With DFT-PBEsol, we obtain for orthorhombic IrCo3 [No. 44] a lattice constant a of 2.573 Å, a cell length b of 8.139 Å, a c of 4.387 Å, a calculated density of 13.34 g/cc, a mean distance to the closest neighbouring atom of 2.498 Å and a shortest bond length from Co to its first coordination sphere of 2.495 Å.
With DFT (r2SCAN), we obtain for ScPdCu3Ni [R3m] (+0.5% biaxial strain in the (0001) plane) a lattice constant a of 4.837 Å, a c of 11.82 Å, a calculated density of 8.334 g/cc, a mean distance to the closest neighbouring atom of 2.546 Å, a shortest bond length from Sc to its first coordination sphere of 2.812 Å and a longest Sc–X distance (X = first-shell neighbor) of 2.968 Å.
With DFT-PBEsol, we obtain for cubic Zr2Mn6B [No. 225] (120-degree spin ordering) a lattice constant a of 7.650 Å, a calculated density of 7.758 g/cc and a mean distance to the closest neighbouring atom of 2.199 Å.
With DFT (r2SCAN), we obtain for stillwellite-type BaBPO5 a lattice constant a of 7.125 Å, a c of 6.999 Å, a calculated density of 4.196 g/cc and a mean distance to the closest neighbouring atom of 1.636 Å. When it is measured, a = 7.114, c = 6.993 Å (diffraction).
Calculations on Ag2ZnSiTe4 [I-42m] with DFT (r2SCAN) yield a lattice constant a of 6.088 Å, a c of 12.92 Å, a calculated density of 5.684 g/cc and a mean distance to the closest neighbouring atom of 2.622 Å.
Calculations on monoclinic Cd3Zn2Te4Se [No. 8] (under an applied pressure of 1.5 GPa) with hybrid DFT (HSE06) yield a lattice constant a of 14.57 Å, a cell length b of 4.400 Å, a c of 10.86 Å, a calculated density of 5.787 g/cc, a mean distance to the closest neighbouring atom of 2.642 Å and a shortest bond length from Zn to its first coordination sphere of 2.467 Å.
Calculations on orthorhombic HfPd6Al [No. 38] with DFT (r2SCAN) yield a lattice constant a of 7.827 Å, a cell length b of 5.573 Å, a c of 16.70 Å, a calculated density of 11.54 g/cc and a mean distance to the closest neighbouring atom of 2.738 Å.
Calculations on tetragonal Pt4Ag3Sn [No. 139] (biaxially strained by +2.4% in the (110) plane) with DFT (r2SCAN) yield a lattice constant a of 4.143 Å, a c of 15.78 Å, a calculated density of 15.01 g/cc, a mean distance to the closest neighbouring atom of 2.834 Å, a shortest bond length from Ag to its first coordination sphere of 2.825 Å and a longest Ag–X distance (X = first-shell neighbor) of 2.997 Å.
Calculations on orthorhombic C7BrF4N [No. 33] (under an applied pressure of 1 GPa) with HSE06+D3 yield a lattice constant a of 14.26 Å, a cell length b of 8.138 Å, a c of 6.037 Å, a calculated density of 2.409 g/cc, a mean distance to the closest neighbouring atom of 1.351 Å and a shortest bond length from Br to its first coordination sphere of 1.852 Å. As measured, C7BrF4N (Pna21) has a = 14.674, b = 8.28, c = 6.137 Å (180 K, X-ray diffraction, on the paper's own axes).
Calculations on rhombohedral RbSmO2 [No. 166] (ε_[0001] = -0.75%, uniaxial) with DFT-PBEsol yield a lattice constant a of 3.562 Å, a c of 19.13 Å, a calculated density of 6.347 g/cc, a mean distance to the closest neighbouring atom of 2.489 Å, a shortest bond length from Sm to its first coordination sphere of 2.350 Å and a longest Sm–X distance (X = first-shell neighbor) of 2.350 Å. As measured, unstrained RbSmO2 (R-3m) has a = 3.595, c = 19.55 Å (diffraction).
With hybrid DFT (HSE06), we obtain for tetragonal Mg3Cd2ZnTe6 [No. 115] (ε_[001] = +0.5%, uniaxial) a lattice constant a of 4.541 Å, a c of 19.45 Å, a calculated density of 4.672 g/cc, a mean distance to the closest neighbouring atom of 2.775 Å, a shortest bond length from Zn to its first coordination sphere of 2.703 Å and a longest Zn–X distance (X = first-shell neighbor) of 2.703 Å.
With DFT (r2SCAN), we obtain for HfTi2PdNi3P4 [Pm] (at 2 GPa) a lattice constant a of 6.126 Å, a cell length b of 3.609 Å, a c of 6.963 Å, a calculated density of 7.342 g/cc, a mean distance to the closest neighbouring atom of 2.331 Å and a shortest bond length from Ni to its first coordination sphere of 2.218 Å.
Calculations on monoclinic Ge3SiC2 [No. 8] (under an applied pressure of 5 GPa) with DFT (r2SCAN) yield a lattice constant a of 11.31 Å, a cell length b of 3.391 Å, a c of 4.926 Å, a calculated density of 5.250 g/cc, a mean distance to the closest neighbouring atom of 1.845 Å and a shortest bond length from Si to its first coordination sphere of 1.897 Å.
Calculations on YScO3 [Pnma] (-2% uniaxial strain along [001]) with DFT (r2SCAN) yield a lattice constant a of 5.750 Å, a cell length b of 7.987 Å, a c of 5.321 Å, a calculated density of 4.942 g/cc, a mean distance to the closest neighbouring atom of 2.113 Å and a shortest bond length from Sc to its first coordination sphere of 2.073 Å. Experiment gives unstrained YScO3 (perovskite, Pnma) a density of 4.931 g/cm³ (from unit-cell volume).
Calculations on orthorhombic Ga6AsSb5 [No. 21] with DFT (r2SCAN) yield a lattice constant a of 6.059 Å, a cell length b of 18.16 Å, a c of 6.057 Å, a calculated density of 5.491 g/cc and a mean distance to the closest neighbouring atom of 2.585 Å.
With DFT (r2SCAN), we obtain for Nb2GaC MAX phase a lattice constant a of 3.138 Å, a c of 13.55 Å, a calculated density of 7.690 g/cc, a mean distance to the closest neighbouring atom of 2.345 Å, a shortest bond length from Ga to its first coordination sphere of 2.823 Å and a longest Ga–X distance (X = first-shell neighbor) of 3.138 Å. In the lab, Nb2GaC (P63/mmc) shows a = 3.13 Å (H phase (Cr2AlC type)) and a density of 7.73 g/cm³ (theoretical density from lattice parameters).